DFT results

Within DFT-r2SCAN, tetragonal ordered RuGe0.5Si0.5 (space group P4/mmm, tetragonal) (+2% (110) biaxial strain) is found to have a unit-cell edge length a of 2.959 Å, a lattice constant c of 6.072 Å, a crystallographic density Dx of 9.468 g/cc, a mean nearest-neighbour distance of 2.532 Å, a min. Ru–1NN distance of 2.513 Å and a maximum distance from Ru to its first-shell neighbors of 3.164 Å. orthorhombic In5GaSbBi5 (space group Pmm2, orthorhombic) was studied in PBE+D3(BJ), where its unit-cell edge length a equals 4.874 Å, its b-axis lattice constant equals 4.876 Å, its lattice constant c equals 14.39 Å, its crystallographic density Dx equals 8.791 g/cc and its mean nearest-neighbour distance equals 3.085 Å. In the lab, SiC (R3m) shows a = 3.08, c = 129 Å (51R) and a density of 3.218 g/cm³ (51R, 300 K). 51R-silicon carbide (space group R3m, rhombohedral) was studied in DFT-r2SCAN, where its unit-cell edge length a equals 3.078 Å, its lattice constant c equals 128.4 Å, its crystallographic density Dx equals 3.222 g/cc, its mean nearest-neighbour distance equals 1.885 Å, its min. C–1NN distance equals 1.884 Å and its maximum distance from C to its first-shell neighbors equals 1.894 Å. Within DFT-PBEsol, a two-dimensional crystal of ordered Ga0.5Al0.5Te is found to have a unit-cell edge length a of 4.048 Å, a mean nearest-neighbour distance of 2.571 Å, a thickness t measured between outermost atomic centres of 5.046 Å, a min. Al–1NN distance of 2.476 Å and a maximum distance from Al to its first-shell neighbors of 2.667 Å. Within DFT-r2SCAN, monoclinic ordered Ta0.5Nb0.5C (space group C2/m, monoclinic) (uniaxial strain ε = -0.8% along [001]) is found to have a unit-cell edge length a of 10.51 Å, a b-axis lattice constant of 3.168 Å, a lattice constant c of 5.441 Å, a crystallographic density Dx of 11.09 g/cc, a mean nearest-neighbour distance of 2.226 Å and a min. Ta–1NN distance of 2.222 Å. Within DFT-PBEsol, monoclinic GeSiN2O (space group Cm, monoclinic) is found to have a unit-cell edge length a of 10.19 Å, a b-axis lattice constant of 2.984 Å, a lattice constant c of 4.780 Å, a crystallographic density Dx of 3.723 g/cc, a mean nearest-neighbour distance of 1.704 Å and a β (conventional cell) of 117.4 °. rhombohedral AlInMgO4 (space group R3m, rhombohedral) was studied in DFT-PBEsol, where its unit-cell edge length a equals 3.285 Å, its lattice constant c equals 25.17 Å, its crystallographic density Dx equals 4.873 g/cc, its mean nearest-neighbour distance equals 1.944 Å, its min. Mg–1NN distance equals 1.961 Å and its maximum distance from Mg to its first-shell neighbors equals 1.989 Å. In experiments on Ag3AsSe3 (R3c), a = 11.299, c = 8.759 Å (diffraction). Within DFT-PBE, rhombohedral Ag3AsSe3 (space group R3c, rhombohedral) is found to have a unit-cell edge length a of 11.42 Å, a lattice constant c of 9.313 Å, a crystallographic density Dx of 6.019 g/cc, a mean nearest-neighbour distance of 2.504 Å, a min. Ag–1NN distance of 2.564 Å and a maximum distance from Ag to its first-shell neighbors of 2.861 Å. When unstrained Ti3La4O12 (R-3) is measured, a = 5.561, c = 26.24 Å (neutron powder diffraction refinement). rhombohedral Ti3La4O12 (space group R-3, rhombohedral) (-1.5% (0001) biaxial strain) was studied in DFT-PBEsol, where its unit-cell edge length a equals 5.449 Å, its lattice constant c equals 26.27 Å, its crystallographic density Dx equals 6.572 g/cc, its mean nearest-neighbour distance equals 2.003 Å, its min. O–1NN distance equals 1.855 Å and its maximum distance from O to its first-shell neighbors equals 2.062 Å. tetragonal Ti2CaBaO6 (space group P4/mmm, tetragonal) was studied in DFT-r2SCAN, where its unit-cell edge length a equals 3.931 Å, its lattice constant c equals 7.848 Å, its crystallographic density Dx equals 5.056 g/cc and its mean nearest-neighbour distance equals 2.107 Å. trigonal Ge2SbAlTe5 (space group P3m1, trigonal) (under 6 GPa pressure) was studied in rVV10, where its unit-cell edge length a equals 4.115 Å, its lattice constant c equals 16.36 Å, its crystallographic density Dx equals 6.448 g/cc, its mean nearest-neighbour distance equals 2.868 Å, its min. Al–1NN distance equals 2.769 Å and its maximum distance from Al to its first-shell neighbors equals 2.889 Å. Within DFT-r2SCAN, rhombohedral NiPt2CoSi2 (space group R3m, rhombohedral) (under 10 GPa pressure) is found to have a unit-cell edge length a of 3.778 Å, a lattice constant c of 19.02 Å, a crystallographic density Dx of 11.95 g/cc, a mean nearest-neighbour distance of 2.251 Å, a min. Co–1NN distance of 2.195 Å and a maximum distance from Co to its first-shell neighbors of 2.292 Å.